First-principles data

According to DFT (r2SCAN), CoRuAl2 (space group P4/mmm, no. 123) (+1.5% uniaxial strain along [001]) has a theoretical electronic band gap of 0.00 eV.

According to HSE06@PBE, TaNbO5 (space group Pmn21, no. 31) (+1% uniaxial strain along [001]) has a theoretical electronic band gap of 4.05 eV.

At the DFT (LDA) level, Au3SbS3 (space group R3c, no. 161) (on the lattice of Ag3SbS3) shows a theoretical electronic band gap of 0.75 eV.

According to HSE06@PBE, ZrSi5C6 (space group P3m1) has a theoretical electronic band gap of 1.44 eV.

According to DFT (PBE), Ni3AgIn6 (space group P3m1, no. 156) has a theoretical electronic band gap of 0.00 eV.

At the DFT (PBEsol) level, CdGa2S4 (cadmium thiogallate) (space group Fd-3m, no. 227) (+1.2% uniaxial strain along [001]) shows a theoretical electronic band gap of 1.36 eV. As measured, unstrained CdGa2S4 (defect chalcopyrite, I-4) has a band gap of 3.44 eV (298 K).

At the LAK level, Hf3ZrCN3 (space group Pmm2, no. 25) (-1% biaxial strain in the (001) plane) shows a theoretical electronic band gap of 0.00 eV.

At the TPSS level, Li6CdZn (space group R-3m) (-3.6% biaxial strain in the (0001) plane, other dimensions held) shows a theoretical electronic band gap of 0.00 eV.

At the HSE06@PBE level, trirutile magnesium tantalate (-0.8% uniaxial strain along [001]) shows a theoretical electronic band gap of 4.79 eV. When MgTa2O6 (P42/mnm) is measured, the optical gap is 4.28 eV (at an unstated temperature, from the absorption edge in transmission, on a single crystal).

According to rev-vdW-DF2, HgSnS2 (space group P-6m2) (remark: doubtful: the gap is so narrow that the bands may be crossed or inverted) has a theoretical electronic band gap of 0.03 eV.

At the WC level, spinel MgGa2O4 (space group Fd-3m) (+2% biaxial strain in the (001) plane) shows a theoretical electronic band gap of 2.81 eV.

According to DFT (LDA), InGaAl2N4 (space group P-4m2) has a theoretical electronic band gap of 1.91 eV.